Computed values

| crystal | space group | functional | remark | static dielectric constant | measured |
|---|---|---|---|---|---|
| pyrite FeS2 | - | r²SCAN+rVV10 | - | 18.6 | static permittivity 26.31 (infrared reflectivity oscillator fit) |
| rock-salt LiBr | Fm-3m | PBE0 | - | 16.7 | static permittivity 13.25 |
| LiBa4Ta3O12 | P63mc | GGA-PBEsol | - | 40.0 | LiBa4Ta3O12 (8H): static permittivity 28 (polycrystal, 298 K) |
| CdO | Fm-3m | HSEsol | - | 17.1 | static permittivity 21.9 (cubic) |
| rock-salt SrS | No. 225 | revPBE | - | 12.5 | static permittivity 9.4 |
| zinc-blende GaP | F-43m | HSE06+D3 | - | 10.7 | static permittivity 11.1 (cubic) |
| LiNb3O8 | No. 14 | r²SCAN+rVV10 | - | 33.3 | static permittivity 34 (ceramic, at microwave frequency) |
| PbF2 | Fm-3m | r²SCAN | - | 30.7 | static permittivity 29 (fluorite, single crystal, 298 K) |
| columbite MnNb2O6 | - | r²SCAN+D3, with HSE06's ε∞ | D3 may have made this false | 23.0 | static permittivity 22.4 (ceramic, microwave frequency) |
| Dy3Ga5O12 garnet | - | r²SCAN0 | - | 11.7 | static permittivity 12.15 (ceramic, at 14.6 GHz) |
| BaNd2ZnO5 | No. 140 | RPBE | - | 39.2 | static permittivity 22.6 (ceramic, at 8.9 GHz) |
| BaY2ZnO5 | No. 62 | revPBE+D3 | - | 21.2 | static permittivity 15.4 (ceramic, at 10 GHz) |
| langasite-type Sr3Ga3TaSi2O14 | - | r²SCAN | - | 13.8 | static permittivity 13.1 (Ca3Ga2Ge4O14 type, single crystal, in the basal plane) |
| CaSnSiO5 | C2/c | r²SCAN+D4 | - | 18.9 | static permittivity 11.4 (polycrystal, microwave dielectric measurement) |
| hexagonal perovskite Ba5Nb4O15 | - | HSE | - | 104.0 | static permittivity 39 (ceramic, at 4.7 GHz) |
| ferroelectric LiNbO3 | - | HSE | - | 35.2 | static permittivity 28 (single crystal, 298 K, component along modulating field) |
| Bi2ZnB2O7 | Pba2 | BLYP | - | 23.9 | static permittivity 18.3 (orthorhombic, single crystal, 298 K, component eps33, constant stress) |
| rock-salt SrO | - | r²SCAN | - | 17.1 | static permittivity 13 |
| scheelite-type CaMoO4 | I41/a | GGA-PBEsol | - | 11.9 | static permittivity 10.79 (scheelite, tetragonal, ceramic, microwave dielectric measurement) |
| hexagonal GaS | - | RPBE | it relaxed far from the starting structure | 6.9 | static permittivity 8.63 (average over crystal directions) |
| BaFeF4 | No. 36 | revPBE+D3 | - | 13.7 | - |
| Li2SO4·H2O | No. 4 | GGA-PBEsol | - | 5.1 | static permittivity 6.5 (298 K, epsilon33 component) |
| SmAlO3 | No. 62 | r²SCAN | - | 19.2 | static permittivity 19 |
| rock-salt MgO | - | r²SCAN+rVV10 | - | 9.5 | static permittivity 9.8 (at 10 GHz) |